1. barite-type SrSO4: revTPSS cell parameter a 8.407 Å, unit-cell parameter b 5.367 Å, lattice parameter c 6.910 Å; vs experimental value: a = 8.354, b = 5.346, c = 6.867 Å (single crystal, single-crystal X-ray diffraction, on the paper's own axes)